[GGA-PBEsol] cubic BaF2 (space group Fm-3m), neutral Li interstitial, 24-atom cell: computed widest band gap in the vicinity of the Fermi level = 5.883 eV, computed electronic gap between occupied and empty levels = 0.325 eV [expt.: undoped BaF2 (Fm-3m): band gap = 10.6 eV (probably a direct gap, at 298 K, by two-photon absorption)]
[PET-OMat-S+D3(BJ) (machine-learned potential)] GaInSb2 (space group #1), Te_Sb defect (next to 2 Ga and 2 In), 1 in 18: energy of substitution = -0.23 eV
[HSE06@PBE] AlCl3 (space group #12), two-dimensional crystal, 4 layers: computed band-gap energy = 6.73 eV
[GGA-PBEsol] Cd3HgZn2Te6 (space group P1): electron band mass = 0.04 m_e
[PBE+D3(BJ)] CuTe(110) slab (space group #225), 9.5 Å film: near-Fermi-level density of states (DOS, window half-width ≈ 0.2 eV) = 0.480 states/eV per atom
[r²SCAN] Sn2Pb3Se5 (space group #12): enthalpy of formation = -0.57 eV per atom
[r²SCAN] PdIr (space group #123): near-Fermi-level density of states (DOS, window half-width ≈ 0.4 eV) = 1.250 states/eV per atom, direction-averaged Drude plasma frequency = 7.766 eV, ab-plane unscreened plasma frequency = 7.884 eV, c-axis Drude plasma frequency = 7.525 eV, orientationally averaged ρλ figure of merit = 4.937 10⁻¹⁶ Ω m², ρ0λ within the basal plane = 4.988 10⁻¹⁶ Ω m²
[DFT-LDA] Pt2NbSi3 (space group #26): near-Fermi-level density of states (DOS, window half-width ≈ 0.4 eV) = 0.314 states/eV per atom
[HSE] TiSiC2 (space group #156): computed band-gap energy = 1.67 eV
[GGA-PBE] Ti3Hf2C2N3 (space group R3m) (remark: doubtful: it includes the strain energy of another functional's geometry): enthalpy of formation = -1.51 eV per atom
[HSEsol] Al5PAs3Sb (space group Imm2), (010) surface, 8.2 Å film: VBM depth below vacuum = 5.50 eV
[GGA-PBE] Na (space group #229): VRH Poisson's ratio = 0.301 [expt.: Poisson's ratio = 0.32 (bcc, polycrystal, derived from measured elastic moduli)]
[r²SCAN] Hg3Cd2Se2Te3(010) slab (space group #8), 9.2 Å film: ⟨dNN⟩ = 2.672 Å, vertical distance between the film's topmost and bottommost nuclei = 7.544 Å, minimum interatomic distance = 2.598 Å
[GGA-PBEsol] MoSSe, neutral S vacancy in a sheet, 36-atom cell (remark: doubtful): electron affinity = 4.83 eV
[GGA-PBE] Fe2GeSi (space group #4): enthalpy of formation = -0.26 eV per atom
[PW91] Si2CGe(11-20) slab (space group #156), 5.2 Å film (remark: doubtful: it includes the strain energy of another functional's geometry): specific surface energy = 0.58 J/m^2
[HSE] GeSi3 (space group #160): computed smallest valence-to-conduction band gap at the same k-point = 1.838 eV
[r²SCAN] NiCo2V (space group #166) (remark: doubtful): volume per atom = 10.9 Å^3/atom
[GGA-PBEsol] Mg3Pd(111) slab (space group #221), 7.2 Å film: specific surface energy = 0.92 J/m^2
[r²SCAN] Rh2O3(II)-type In2O3(010) slab, 8.3 Å film: computed smallest valence-to-conduction band gap at the same k-point = 0.787 eV [expt.: bulk In2O3 (cubic, Ia-3): band gap = 2.8 eV (direct)]
[rigid-ion Morse (force field)] stishovite (SiO2): volume per atom = 8.4 Å^3/atom [expt.: volume = 7.79 Å³/atom (diffraction)]
[GGA-PBE] NaTl-type ZnLi(111) slab, 14.2 Å film: ⟨dNN⟩ = 2.629 Å, vertical distance between the film's topmost and bottommost nuclei = 13.46 Å, minimum interatomic distance = 2.571 Å
[r²SCAN] C(111) slab (space group #227), 8.2 Å film, hydrogen-capped (remark: doubtful: it includes the strain energy of another functional's geometry): surface energy γ relative to the bulk crystal and gas-phase H2 = -0.945 J/m^2
[PET-MAD-S 1.6 (machine-learned potential)] Mg17La2 (space group #166), Ba_La defect, 1 in 4: energy of substitution = 0.23 eV